Computed values

YScAlN₃ (space group Cm) by r²SCAN -> unit-cell parameter a 16.50 Å, cell length b 3.185 Å, c-axis lattice parameter 5.529 Å, density 4.897 g/cm^3, mean NN distance 2.191 Å, conventional-cell β 108.8 degrees
Rh2Co3Al5 (space group P-6m2) by PET-OMat-S (machine-learned potential) (remark: without LO-TO splitting) -> highest-frequency Γ mode without LO–TO splitting 300 1/cm
SnSiGe₂ (space group Cm), +2% biaxial strain in (001), no Poisson relaxation by r²SCAN -> mean NN distance 2.488 Å, min. Si–1NN distance 2.409 Å, longest Si bond length in the first coordination shell 2.494 Å
W₆RhPt (space group P4/mmm), under biaxial strain of +2% in the (001) plane by r²SCAN -> εzz (z normal to the (001) plane) -2.967 %
Al₄Te₂SeS (space group P3m1), at 2 GPa by LDA -> calculated E_gap 0.59 eV
LiAlSn₂O₆ (space group R3), under biaxial strain of -1.2% in the (0001) plane by SevenNet-l3i5 (machine-learned potential) -> volume 10.8 Å³ per atom
Ca₃CTe (space group Pm3̄m) by GGA-PBEsol (remark: without LO-TO splitting) -> highest-frequency Γ mode without LO–TO splitting 361 1/cm
CrFeCuGa (space group P4mm), at 16 GPa by LAK -> electronic density of states near the Fermi level (within about 0.4 eV) 0.521 states/eV per atom, highest spin moment of any atom 3.482 Bohr magnetons
HgZn₄S₃Se₂ (space group Cm), under biaxial strain of -2% in the (0001) plane by GGA-PBEsol -> strain energy per atom 7.235 meV per atom, mean biaxial stress (tension positive) -2.601 GPa
cubic perovskite CaHfO3 (space group Pm-3m) by GGA-PBEsol -> electron effective mass 0.49 m_e
SrMg₂P₂ (space group P3̄m1) by PBEsol+D3(BJ) -> electron effective mass 0.38 m_e
BaSb2 (space group P21/m), -1.5% uniaxial strain along [010] by GGA-PBE -> volume 36.2 Å³ per atom
Cd2B2O5 (space group P-1), +1.5% biaxial strain in the (010) plane by GGA-PBE -> unit-cell parameter a 3.578 Å, cell length b 6.371 Å, c-axis lattice parameter 10.22 Å, density 4.852 g/cm^3, mean NN distance 1.570 Å, min. Cd–1NN distance 2.249 Å; vs observed: Cd2B2O5 (P-1): a = 3.449, b = 6.36, c = 9.95 Å (X-ray structure determination, on the paper's own axes)
Sn₂Ge₂Se₃Te (space group P4/mmm) by LDA -> softest optical mode frequency at q = 0 (negative if unstable) -108.1 1/cm
Cd₆Se₅Te (space group R3) by bond-order (force field) -> volume 28.5 Å³ per atom
wurtzite CdSe (space group P63mc), +1.5% uniaxial strain along [11-20] by Stillinger-Weber (force field) (remark: without LO-TO splitting) -> highest-frequency Γ mode without LO–TO splitting 258 1/cm
Ag7Cd (space group Cmmm), -2% biaxial strain in the (010) plane by GFN1-xTB (tight binding) -> volume 18.5 Å³ per atom
Ga₅AlP₄As₂ (space group Cm) by GGA-PBEsol -> min. As–1NN distance 2.425 Å, longest As bond length in the first coordination shell 2.444 Å
PbHgSSe (space group R3m) by MACE-MPA-0 (machine-learned potential) -> volume 33.5 Å³ per atom
TiC (titanium carbide) (space group P6₃/mmc), under biaxial strain of -1% in the (101̄0) plane by PET-OMat-S (machine-learned potential) -> strain energy per atom 2.572 meV per atom, mean biaxial stress (tension positive) -3.289 GPa
In₂GaAlN₄ (space group Pm), ε_[001] = -2%, uniaxial by GFN1-xTB (tight binding) -> strain energy per atom 1.929 meV per atom, σ (uniaxial, tension positive) -2.067 GPa
SnZrO₃ (space group R3m), under biaxial strain of -1% in the (0001) plane by GGA-PBEsol (remark: without LO-TO splitting) -> highest-frequency Γ mode without LO–TO splitting 604 1/cm
NbSeTe, nanosheet by WC -> electronic density of states near the Fermi level (within about 0.2 eV) 0.938 states/eV per atom
TaNb₂N₃ (space group Immm), at 4 GPa by r²SCAN -> longest Ta bond length in the first coordination shell 2.193 Å, volumetric strain -1.237 %
Rb2CdHfSe4 (space group P-6m2) by PET-OMat-S (machine-learned potential) -> C11 36.58 GPa, C12 36.82 GPa, C13 7.09 GPa, C33 14.77 GPa, C44 6.68 GPa
BaLaCr2O6 (space group Pmn21) by PBE+U -> volume 12.4 Å³ per atom
Al₅GaAs₄Sb₂ (space group P1), under biaxial strain of +2% in the (100) plane by GGA-PBE -> unit-cell parameter a 7.201 Å, cell length b 7.368 Å, c-axis lattice parameter 7.369 Å, density 3.918 g/cm^3, mean NN distance 2.533 Å, min. As–1NN distance 2.500 Å
BiSb₃Se₆, nanosheet by PW91 -> ionization energy 5.52 eV
Ta₂WCN₂ (space group Pm), +2.4% biaxial strain in (010), no Poisson relaxation by GGA-PBE -> mean NN distance 2.119 Å, min. N–1NN distance 2.074 Å, longest N bond length in the first coordination shell 2.215 Å
Heusler FeCo₂In (space group Fm3̄m), at 9 GPa by GGA-PBEsol -> unit-cell parameter a 5.798 Å, density 9.835 g/cm^3, mean NN distance 2.510 Å, min. In–1NN distance 2.510 Å, longest In bond length in the first coordination shell 2.510 Å, volumetric strain -4.273 %; vs observed: FeCo2In (Fm-3m) at ambient pressure: a = 5.716 Å (diffraction)
Li₃Co₂VO₆ (space group C2/m), ε_[010] = -3%, uniaxial by SevenNet-l3i5 (machine-learned potential) -> volume 8.7 Å³ per atom
PbSi₅C₃Ge₃ (space group P3m1) by GGA-PBE (remark: doubtful: it includes the strain energy of another functional's geometry) -> ΔEf 0.19 eV atom⁻¹